DFT results

r2SCAN predicts that tetragonal SrPt2Cd4 (No. 136) has a mean atomic volume of 21.9 Å³/atom. Experiment gives it a volume of 21.71 Å³/atom (293 K, diffraction).
r2SCAN predicts that YPd2Be3 (P6/mmm) has a mean atomic volume of 14.2 Å³/atom.
r2SCAN+rVV10 gives Ti2GaO (P63/mmc) a mean atomic volume of 12.6 Å³/atom.
r2SCAN gives tetragonal HfBe12 (No. 139) a mean atomic volume of 8.9 Å³/atom.
r2SCAN predicts that monoclinic Ge(SH)2 (No. 4) has a mean atomic volume of 20.9 Å³/atom.
r2SCAN gives orthorhombic CsCu2I3 (No. 63) a mean atomic volume of 35.7 Å³/atom. When it is measured, the volume is 35.30 Å³/atom (diffraction).
HSE06+D3 gives orthorhombic LaMg2I7 (No. 63) a mean atomic volume of 34.7 Å³/atom.
r2SCAN+rVV10 gives hexagonal Au3InSb2 (No. 189) a mean atomic volume of 22.8 Å³/atom.